{"compound": "ScNi2", "space_group": "Fd-3m", "method": "DFT (PBEsol)", "lattice constant a [Å]": 6.813, "experiment": "a = 6.926 Å (diffraction)"}
{"compound": "ordered ZnS0.5Se0.5", "space_group": "R3m", "method": "Stillinger-Weber (force field)", "volume [Å³ per atom]": 21.4}
{"compound": "GeSb2STe3", "system": "sheet", "method": "DFT (PBEsol)", "computed gap between filled and empty levels [eV]": 0.175, "computed widest gap near the Fermi level [eV]": 0.209}
{"compound": "rocksalt YBi", "space_group": "Fm-3m", "system": "Va_Bi^{0} center, cell size N_atoms = 32", "method": "r2SCAN+SOC", "density of states within about 0.4 eV of the Fermi level [states/eV per atom]": 0.234}
{"compound": "Ga1 P1", "space_group": "R-3m", "system": "Ge_Ga center, substituted fraction x = 1/26", "method": "WC", "remark": "doubtful: it includes the strain energy of another functional's geometry", "substitution energy [eV]": 0.91}
{"compound": "C1 Ge1 Si9 Sn1", "space_group": "Cm", "system": "Co_Si center (site 6 of 9), 5.56% Co doping", "method": "DFT (PBE)", "density of states within about 0.4 eV of the Fermi level [states/eV per atom]": 0.226}
{"compound": "Al2 N4 Sc1 Y1", "space_group": "R-3m", "system": "Va_Sc^{0} center, 32-atom host supercell, chemical potentials taken from the elemental phases", "method": "DFT (PBEsol)", "defect formation energy [eV]": 9.40}
{"compound": "Heusler Ni2MnSb", "space_group": "Fm-3m", "method": "DFT (PBE)", "density of states within about 0.4 eV of the Fermi level [states/eV per atom]": 0.587, "spin polarisation near the Fermi level [%]": -12.88, "largest spin moment on one atom [μB]": 3.601}
{"compound": "rocksalt InN", "space_group": "Fm-3m", "system": "(1 1 0) surface plane, film thickness 4.9 Å", "method": "revPBE+D3(BJ)", "remark": "doubtful: it includes the strain energy of another functional's geometry", "surface energy [J/m²]": 2.13}
{"compound": "IrCuAl4", "space_group": "I422", "system": "neutral Ir vacancy, 24-atom cell, from the pure elements", "method": "DFT (PBE)", "remark": "doubtful: it includes the strain energy of another functional's geometry", "defect formation energy [eV]": 2.43}
{"compound": "ScInO3", "space_group": "R3c", "method": "MACE-MPA-0 (machine-learned potential)", "shear modulus (Hill average) [GPa]": 71.39, "Young's modulus (Hill average) [GPa]": 186.7, "elastic constant C11 [GPa]": 274.4, "elastic constant C12 [GPa]": 134.2, "elastic constant C13 [GPa]": 103.9, "elastic constant C33 [GPa]": 234.2}
{"compound": "zincblende GaAs", "method": "Tersoff (force field)", "volume [Å³ per atom]": 22.6, "experiment": "volume = 22.59 Å³/atom (diffraction)"}
{"compound": "Se1 Sn1 Te1", "space_group": "P3m1", "system": "2D form, 4L", "method": "DFT-LDA", "density of states within about 0.2 eV of the Fermi level [states/eV per atom]": 0.442}
{"compound": "ordered W0.25Mo0.75Se2", "space_group": "P-6m2", "system": "Va_Se^{0} center (site 3 of 4), 36-atom host supercell, chemical potentials taken from the elemental phases", "method": "PBE+D3(BJ)", "defect formation energy [eV]": 3.09}
{"compound": "Cu2 Sb1", "system": "(001) slab, film thickness ~12 Å", "method": "DFT (PBE)", "density of states within about 0.2 eV of the Fermi level [states/eV per atom]": 0.399}
{"compound": "Cs2 F6 Si1", "space_group": "Fm-3m", "system": "(1 1 0) surface plane, film thickness 6.3 Å", "method": "HSE06@PBE", "ionization potential [eV]": 9.69}